| formula | space group | functional | V/N [Å³/atom] | observed |
|---|---|---|---|---|
| AsCu$_{2}$Ga$_{6}$P$_{3}$Te$_{4}$ | Fmm2 | PET-MAD-S 1.6+D3(BJ) (machine-learned potential) | 24 | - |
| Cu3SnSb | P21/m | PET-OMat-S (machine-learned potential) | 17 | - |
| indium niobate (InNbO$_{4}$) | C2/m | r2SCAN | 14 | InNbO4 (P2/c): volume 11.96 Å³/atom (diffraction) |
| InNa$_{2}$RhSe$_{4}$ | P2/m | HSE06 | 22 | - |
| VIrCuGa | F-43m | PET-OMat-S (machine-learned potential) | 14 | - |
| Bi$_{4}$Sc$_{4}$SeTe$_{3}$ | I4mm | PBEsol | 26 | - |
| BaCaSe$_{4}$Ti | P2$_{1}$/m | PBEsol | 28 | - |
| RuSc$_{2}$Zn$_{2}$ | I4/mmm | PBEsol | 17 | - |
| LaThPt4Si4 | Cmmm | PBEsol | 18 | - |
| Ge$_{4}$NiRh | C2/m | MACE-MPA-0 (machine-learned potential) | 17 | - |
| GeO$_{8}$SiSn$_{2}$ | P2/m | r2SCAN | 10 | - |
| Hg$_{2}$MgTe$_{4}$Zn | P-4m2 | r2SCAN | 33 | - |
| AlCaGePt$_{2}$ | P4/nmm | PBEsol | 18 | - |
| GeMn$_{3}$ | R-3m | r²SCAN+rVV10 | 13 | - |
| AuY$_{3}$Zn$_{2}$ | P4/mmm | PET-MAD-S 1.6 (machine-learned potential) | 23 | - |
| AlCu$_{3}$In$_{2}$Se$_{6}$ | C2 | r²SCAN+D3(BJ) | 23 | - |
| Ge$_{2}$Si | P2/m | PET-MAD-S 1.6 (machine-learned potential) | 22 | - |
| Ba$_{7}$Pb$_{2}$SrTe$_{10}$ | Amm2 | PBEsol | 40 | - |
| AgInTeSe | I212121 | PET-MAD-S 1.6+D3(BJ) (machine-learned potential) | 30 | - |
| Al$_{5}$As$_{4}$GaP$_{2}$ | C2 | SevenNet-l3i5 (machine-learned potential) | 18 | - |
| ordered ZnS$_{0.5}$Se$_{0.5}$ | I-42d | Stillinger-Weber (force field) | 21 | - |
| CoIrNb | P6$_{3}$/mmc | r2SCAN | 14 | - |
| zircon-type gadolinium vanadate | - | r2SCAN | 14 | volume 13.63 Å³/atom (diffraction) |
| Mo$_{5}$Nb$_{2}$Ti | I4/mmm | PBEsol | 16 | - |
| orthorhombic antiperovskite OSiSr$_{3}$ | - | r2SCAN | 26 | volume 25.54 Å³/atom (diffraction) |
| Mo$_{4}$S$_{2}$SeTe$_{5}$ | Pm | SCAN+rVV10 | 23 | - |
| HfMnRhGe | F-43m | SevenNet-l3i5 (machine-learned potential) | 15 | - |
| Zr5CN4 | Immm | PET-OMAD-S (machine-learned potential) | 12 | - |
| Ba$_{4}$Mg$_{5}$Y | P4/mmm | r2SCAN | 38 | - |
| Ba$_{2}$I$_{2}$MgS$_{2}$ | I4/mmm | r2SCAN | 32 | - |
| ordered Ti$_{0.5}$Hf$_{0.5}$Pd$_{3}$ | P4/mmm | SevenNet-0 (machine-learned potential) | 16 | - |
| Cl$_{5}$Cs$_{2}$Tl$_{3}$ | C2/m | PBEsol | 36 | - |